Simulation summary

According to B3LYP, LaPO4 [P21/c] has a shear modulus of a randomly oriented polycrystal of 49.8 GPa, an isotropic Young's modulus of 129 GPa, a Poisson's ratio (polycrystalline average) of 0.298, a stiffness matrix element C11 of 229 GPa, a stiffness matrix element C12 of 70.4 GPa and a stiffness matrix element C13 of 69.3 GPa. Experimentally, it has a shear modulus of 53 GPa (monazite), a Young's modulus of 133 GPa (monazite) and a Poisson's ratio of 0.28 (monazite). At the DFT-PBE level, chalcopyrite CuAlTe2 shows a mean atomic volume of 28.1 Å³/atom. According to HSE06+D3, wurtzite-stannite Cu2CdGeS4 [Pmn21] has a formation energy of -0.52 eV/atom. At the r2SCAN+D3 level, KV2O4(IO3)3 [Ima2] shows a cell length a of 13.772 Å, a unit-cell parameter b of 10.150 Å and a c-axis lattice parameter of 7.986 Å. When it is measured, a = 14.136, b = 10.201, c = 8.064 Å (293 K, diffraction, on the paper's own axes). At the rVV10 level, cubic In2O3 shows a calculated bandgap energy of 0.73 eV. Experimentally, it has a band gap of 2.6 eV. According to revPBE, Sr4V2O4(Se2O5)(SeO3)4 [Fdd2] (remark: it relaxed far from the starting structure) has a mean atomic volume of 17.2 Å³/atom. In experiments on Sr4V2O4(Se2O5)(SeO3)4 (Fdd2), the volume is 14.90 Å³/atom (296 K, diffraction). At the r2SCAN0 level, Sr3Cr2O8 [R-3m] shows a magnetic moment of 0.15 μB per atom. When Sr3Cr2O8 (monoclinic, orbitally ordered, C2/c) is measured, the saturation moment per atom is 0.1515 μB (single crystal, in a saturating field, 1.5 K, pulsed high-field magnetisation). At the HSE06+D3 level, fluorite CdF2 [Fm-3m] shows a static dielectric constant of 8.2. Measurements on it find a static permittivity of 8.33 (300 K, 100 kHz to 10 MHz). According to revPBE+D3, Li3BO3 [P21/c] has a formation energy of -2.30 eV/atom. According to DFT-PBE, rock salt LiBr has a cell length a of 5.505 Å. In the lab, it shows a = 5.49 Å (298 K). At the PBE0 level, Y3Ga5O12 [Ia-3d] shows a shear modulus of a randomly oriented polycrystal of 91.0 GPa, an isotropic Young's modulus of 232 GPa, a Poisson's ratio (polycrystalline average) of 0.278, a stiffness matrix element C11 of 287 GPa, a stiffness matrix element C12 of 118 GPa and a stiffness matrix element C13 of 118 GPa. As measured, Y3Ga5O12 (Ia-3d) has a shear modulus of 92 GPa (garnet, single crystal, average from measured elastic constants, Brillouin scattering), a Young's modulus of 235 GPa (garnet, single crystal, average from measured elastic constants, Brillouin scattering), a Poisson's ratio of 0.28 (garnet, single crystal, average from measured elastic constants, Brillouin scattering), a C11 of 287 GPa (single crystal) and a C12 of 117 GPa (garnet). At the rev-vdW-DF2 level, D022 TaPd3 shows a cell length a of 3.903 Å and a c-axis lattice parameter of 8.010 Å. In the lab, TaPd3 (I4/mmm) shows a = 3.89 Å (TiAl3 type (DO22)). At the optB88-vdW level, Pd(IO3)2 [Pbca] shows a mean atomic volume of 14.7 Å³/atom. As measured, it has a volume of 14.76 Å³/atom (293 K, diffraction). According to PET-OMAD, harmonic, on a structure that the potential relaxed and DFT didn't, rock salt MgS has a νTO(Γ) of 251 cm-1. Experimentally, it has a zone-centre TO phonon of 237 cm⁻¹ (NaCl type). According to vdW-DF-cx, cubic BAs [F-43m] has a shear modulus of a randomly oriented polycrystal of 126 GPa, an isotropic Young's modulus of 290 GPa, a Poisson's ratio (polycrystalline average) of 0.145, a stiffness matrix element C11 of 271 GPa, a stiffness matrix element C12 of 68.8 GPa and a stiffness matrix element C13 of 68.8 GPa. Experimentally, it has a shear modulus of 128 GPa (zincblende, single crystal, averaged), a Young's modulus of 388 GPa (cubic, single crystal), a Poisson's ratio of 0.22 (cubic), a C11 of 291 GPa (single crystal, 295 K, picosecond interferometry) and a C12 of 79.5 GPa (zinc blende, single crystal, from C11 and literature bulk modulus). According to PBE+D3, Ba2YInSe5 [Cmc21] has a cell length a of 4.254 Å, a unit-cell parameter b of 18.685 Å and a c-axis lattice parameter of 13.234 Å. In experiments on it, a = 4.252, b = 18.74, c = 13.271 Å (153 K, diffraction, on the paper's own axes).